* PbGe3O8 (space group Cmmm, No. 65): HSE theoretical band gap 2.06 eV
* tungsten(IV) sulfide (WS2) (space group P63/mmc, No. 194), biaxial ε∥ = -0.5%, (0001) plane: HSE06@PBE theoretical band gap 1.35 eV; vs measured: unstrained WS2 (2H, P63/mmc): band gap 1.35 eV (bulk)
* heptascandium decachloride (Sc7Cl10) (space group C2/m, No. 12), biaxial ε∥ = -1%, (001) plane: r²SCAN theoretical band gap 0.00 eV
* PdCo2Si6 (space group P-3m1, No. 164): LDA theoretical band gap 0.00 eV
* Hf2Ga6C (space group Fm-3m): LDA theoretical band gap 0.00 eV
* magnesium metastannate (MgSnO3) (space group P4mm, No. 99): vdW-DF theoretical band gap 1.37 eV; vs measured: MgSnO3 (phase not stated): optical gap 3.38 eV (film, direct allowed, spray-deposited from 1:1 Mg:Sn solution, annealed at 500 C, Tauc plot)
* rhombohedral LaGaO3 (space group R-3c): r²SCAN theoretical band gap 4.48 eV; vs measured: LaGaO3 (Pnma): band gap 4.4 eV
* ordered Ge0.25Si0.75 (space group P-6m2, No. 187), +1.5% (11-20) biaxial strain, out-of-plane dimension fixed: HSE theoretical band gap 0.90 eV
* Cd3Ta (space group I4/mmm, No. 139), P = 8 GPa: RPBE theoretical band gap 0.00 eV
* Mo2ReS6 (space group P3m1, No. 156), +3% (0001) biaxial strain, out-of-plane dimension fixed: PBE+D3(BJ) theoretical band gap 0.00 eV
* osbornite (titanium(III) nitride), +1.5% (001) biaxial strain, out-of-plane dimension fixed: GGA-PBE theoretical band gap 0.00 eV; vs measured: unstrained TiN (rock-salt (B1), Fm-3m): band gap 0 eV (a metal, no gap)
* MnRu2Co (space group P3m1, No. 156): r²SCAN theoretical band gap 0.00 eV
* ordered ZnS0.75Se0.25 (space group P3m1, No. 156), biaxial ε∥ = +1%, (0001) plane: AM05 theoretical band gap 1.75 eV
* Li2Pd4BiAsO8 (space group P4mm, No. 99): GGA-PBE theoretical band gap 0.49 eV
* Bi3SbSe6, isolated sheet: LDA theoretical band gap 0.63 eV
* Ta2NbWO8 (space group P-1, No. 2): GGA-PBEsol theoretical band gap 0.00 eV